First-principles data

ordered GaP0.25As0.5Sb0.25 (space group P-42m, #111)
functional: DFT-r2SCAN
formation energy: -0.38 eV/atom

CdBeZn2O4 (space group I-42m, #121)
functional: MS0
electron effective mass: 0.24 m_e

ordered MgSe0.5Te0.5 (space group R-3m, #166), -2.4% biaxial strain in the (0001) plane
functional: DFT-PBEsol
volume: 22.2 Å³/atom

HfRhCo4 (space group F-43m, #216), on the lattice of NbRhCo4
functional: DFT (LDA)
density of states within about 0.2 eV of the Fermi level: 1.485 states/eV per atom
spin polarisation near the Fermi level: -58.19 %
largest spin moment on one atom: 1.337 μB

Ba2LaNbO6 (space group C2/m, #12), +2% uniaxial strain along [010]
functional: r2SCAN+D3(BJ)
volume: 16.2 Å³/atom
measured: unstrained Ba2LaNbO6 (C2/m): volume = 16.10 Å³/atom (diffraction)

TeSe3O (space group P1, #1), +2% biaxial strain in the (010) plane, other dimensions held
functional: r2SCAN+D3(BJ)-ATM
energy relative to the unstrained cell: 1.561 meV/atom
mean in-plane stress, positive in tension: 0.439 GPa

YLaIrZn (space group F-43m, #216)
functional: DFT-PBEsol
remark: without LO-TO splitting
highest zone-center phonon: 149 cm-1

NbMoNiAl (space group F-43m)
functional: DFT-HSE06
remark: without LO-TO splitting
highest zone-center phonon: 301 cm-1